We ran Boltzmann equation in r2SCAN+rVV10, with Br's mass set to 103.4 on tetragonal BrOY (#129) (temperature: 300, mass of: Br, mass: 103.4) and found that its average lattice thermal conductivity at 300 K (BTE, r2SCAN) with the atomic mass of one element changed is 5.12 W/(m K), its lattice thermal conductivity along the most conductive direction at 300 K (BTE, r2SCAN, atomic mass of one element changed) is 7.17 W/(m K), its κ<sub>lat</sub> along the lowest-conductivity axis (T = 300 K, BTE, r²SCAN, mass of one atomic species changed) is 1.02 W/(m K), its ratio of maximum to minimum directional lattice thermal conductivity at 300 K from the Boltzmann transport equation with r2SCAN and an altered atomic mass for one element is 7.02, its direction-averaged κ<sub>L</sub> at 300 K without isotope scattering (r2SCAN phonon BTE, modified atomic mass for one element) is 5.16 W/(m K) and its mean fractional linewidth ⟨Γ/ω⟩ at T = 300 K from the phonon BTE (r2SCAN, one element assigned a different mass) is 1.8 %.

When orthorhombic BaSi<sub>5</sub> (#74) is calculated with r2SCAN+rVV10, the largest intraband plasma frequency is 7.48 eV and the ω<sub>p</sub>,max/ω<sub>p</sub>,mid is 3.6.

We ran r2SCAN+rVV10 on KPt2S3 (R-3m) and found that its volume is 23 Å^3/atom. In experiments on KPt2S3 (R-3m), the volume is 22.63 Å³/atom (diffraction).

When CaNi2P2 (I4/mmm) is calculated with r2SCAN, from the Fermi surface, the average Drude plasma frequency is 4.74 eV.

When monoclinic AgTe<sub>2</sub> (#12) is calculated with r²SCAN, the magnetization M is 0.0 μB/atom.

We ran r2SCAN+rVV10 on BaY2Te4 (Pnma) and found that its crystallographic density D<sub>x</sub> is 5.52 g/cm^3, its decomposition energy (negative if stable) is -42 meV atom⁻¹ and its E<sub>coh</sub> is 4.82 eV atom⁻¹.

We ran isotropic Eliashberg theory in PBEsol on orthorhombic AcSi<sub>2</sub>Tc<sub>4</sub> (#65) and found that its superconducting critical temperature T<sub>c</sub> from the isotropic Eliashberg equations is 4.2 K.

We ran HSE06 on NaYI4 (P2/m) and found that its theoretical E<sub>gap</sub> is 3.2 eV.